Computed values

At the r²SCAN+rVV10 level, KMgInSb2 in #26 shows a formation energy of -0.50 eV per atom.
According to HSE06, Sr2CuTeO6 in I4/m has a formation energy of -1.87 eV per atom.
At the HSE06 level, TlBaLuF6 in P-6 shows a computed band gap of 4.64 eV.
At the r²SCAN+rVV10 level, GdHg2 in #191 shows a volume of 23.6 Å³ per atom.
At the r²SCAN+rVV10 level, BaCaSb in #139 shows a bulk modulus of 32 GPa, a shear modulus of 23 GPa and a Young's modulus of 55 GPa.
According to HSE06, ordered In0.25Al0.75P in #186 has a formation energy of -0.63 eV per atom.
According to HSE06, BaHfF6 in #225 has a computed least direct gap of 9.10 eV, a density of 3.65 g/cm³ and an energy above competing phases of -6 meV/atom.
At the r²SCAN level, Ba2HfTcO6 in P4/mmm shows a volume of 13.9 Å³ per atom.
At the r²SCAN+rVV10 level, AgVCl6 in #84 shows a density of 3.35 g/cm³, an energy above competing phases of 25 meV/atom and a cohesive energy of 3.11 eV/atom.
At the r²SCAN level, Rb2Fe3Si2O9 in #164 shows a volume of 12.8 Å³ per atom.
At the r²SCAN+rVV10 level, Ni(NH3)2I2 in #12 shows a volume of 13.9 Å³ per atom.
At the r²SCAN+rVV10 level, KCuCl3 in #63 shows a magnetic moment of 0.00 μB per atom.
At the r²SCAN level, NaLaS2 in #186 shows an electronic permittivity by r2SCAN of 4.72.
At the r²SCAN+U level, Rb2Co2O5 in #36 shows a magnetic moment of 0.00 μB per atom.
At the PBE0 level, SrSiF6 in #225 shows a computed band gap of 10.07 eV.
According to HSE06, cubic perovskite KNiF3 has a computed least direct gap of 6.19 eV and a density of 3.93 g/cm³. Experiment gives it a band gap of 6.2 eV (cubic perovskite, approximate value) and a density of 3.986 g/cm³ (cubic perovskite, 298 K, X-ray density).
According to r²SCAN, L10 FePt has a largest atomic moment of 3.29 μB, a magnetisation of 1.49 T, a size of the spin polarisation at Fermi level of 56 % and a lead of parallel spins over the best other order of 24 meV per magnetic atom. As measured, it has an ordered moment of 2.8 μB (for Fe, by neutron diffraction, on a bulk sample) and a net moment of 1.7 μB/atom.
At the PBE level, VP2O7 in Fdd2 shows a density of 2.75 g/cm³, an energy above competing phases of 20 meV/atom and a cohesive energy of 5.60 eV/atom.
According to r²SCAN, La2SeS2 in #62 has a density of 5.33 g/cm³, an energy above competing phases of -9 meV/atom and a cohesive energy of 5.73 eV/atom.
According to PBE, LaWN3 in #167 (spin-restricted) has a formation energy of -0.97 eV per atom.
According to r²SCAN, ZnBe2MoN4 in P21 has a volume of 9.8 Å³ per atom.
At the PBE level, TmRhTe in #216 (remark: 4f moments left out) shows a magnetic moment of 0.00 μB per atom.
According to r²SCAN, ThMg2C2 in #164 has a density of 6.42 g/cm³, an energy above competing phases of 134 meV/atom and a cohesive energy of 5.02 eV/atom.
According to PBEsol+DMFT at 600 K, paramagnetic, O3-type NaCrO2 (double counting: following, kelvin: 600) has a paramagnet's gap by DMFT of 3.0 eV, a paramagnet's largest lasting local moment along one axis by DMFT of 2.9 μB and a largest instantaneous local moment along one axis by DMFT of 3.06 μB.